MnP2O6 (C2/c): calculated and measured properties

Volume: calculated: r2SCAN+U 12.71 Å³/atom | lab: 12.59 Å³/atom (diffraction)